formula  symmetry  system  measured  method  remark  theoretical Eg [eV]
Li2ZnSiS2Te2  C2  -  -  HSE12s  -  2.70
CsAuHgTe₂  Cmme, No. 67  -  -  DD-RSH-CAM  -  1.79
CaAg₂GeO₄  I222, No. 23  -  -  hybrid DFT (HSE06)  doubtful  0.89
Sr2Pt3AuGa4  P-4m2  +2% biaxial strain in the (001) plane, other dimensions held  -  mBEEF  -  0.00
Cr₂Ir  Fd-3m, No. 227  -  -  LDA (VWN)  -  0.00
SrPtO₃  P6₃22, No. 182  -  -  hybrid DFT (HSE06)  -  3.84
D019 MoCo₃  -  +1% (0001) biaxial strain, out-of-plane dimension fixed  -  PBEsol+DMFT  -  0.00
Cs₃RbF₄  Im-3m, No. 229  -  -  HSE06@PBE  -  8.30
MgAgInSe₂S  P1, No. 1  ordered P1 structure with 50% unlike-atom pairs  -  HSE12s  -  1.57
Co₅Ni₆Al  Immm, No. 71  -  -  HSE03  -  0.00
Ta₂Fe₃Co  R-3m, No. 166  120° magnetically ordered state  -  DFT (LDA)  -  0.00
C₆H₁₄N₂Te₁₀  P-1, No. 2  -  -  HISS+SOC  -  1.42
MgPbSn₂Se₄  P2/m, No. 10  applied [100]–[010] shear of +1.8%  -  DFT-PBEsol  -  0.00
Cs2MgH4  I4/mmm  -  -  TASK  -  5.28
NbPt₂Se₅Te  P3m1, No. 156  -  -  DFT (LDA)  -  0.00
TiSiO₄  Pmmm, No. 47  -3% (001) biaxial strain, out-of-plane dimension fixed  -  hybrid DFT (HSE06)  -  2.91
In2Ga2Te3S3  Cm  -  -  r2SCAN+D3(BJ)  -  0.66
Ru₃IrCo₃  R3m, No. 160  -  -  PBEsol+DMFT  -  0.00
Zn₈SeTe₇  Pmm2, No. 25  applied [100]–[001] shear of +2.4%  -  DFT (r2SCAN)  -  1.47
Rb4CdAs2  R-3m  on the lattice of K4CdAs2  -  LAK  -  1.00
CrB-type ZrSi  -  uniaxial [100] strain of +1.5%  unstrained ZrSi (phase not stated): band gap = 0 eV (metallic, no gap)  DFT-PBEsol  -  0.00
PbSiGe₂  Amm2, No. 38  uniaxial [100] strain of +0.8%  -  WC  -  0.00
Mn2Fe5Pd  Imm2  -  -  hybrid DFT (HSE06)  not the ground state  0.00
Rb2CuPo2  Ibam  +1.5% biaxial strain in the (001) plane, other dimensions held  -  DFT (r2SCAN)  -  0.00
FeCoPt₄Ni₄  P4mm, No. 99  -  -  DFT-PBEsol  -  0.00
Ag8In3Sn  R3m  +3% uniaxial strain along [0001], other dimensions held  -  HSE12  -  0.00
Mg₂YTaO₆  R3, No. 146  -  -  hybrid DFT (HSE06)  -  6.16
Ni₂Pd₂In₅Bi  P3m1, No. 156  -  -  HSE12s+SOC  -  0.00
Cr₄AgZnTe₈  F-43m, No. 216  -  -  hybrid DFT (HSE06)  -  0.00
Mg₂GaAl₃O₈  R3m, No. 160  +1.2% isotropic strain within the (10-10) plane  -  evGW0@r2SCAN  -  6.58
CdZnSSe  Pmm2  -  Cd0.5Zn0.5S0.5Se0.5 (wurtzite, P63mc): band gap = 2.43 eV (film, 300 K, optical transmission)  TM  -  1.19
Sn₂TiSe₅S  Cm, No. 8  -  -  PBEsol+DMFT  -  0.00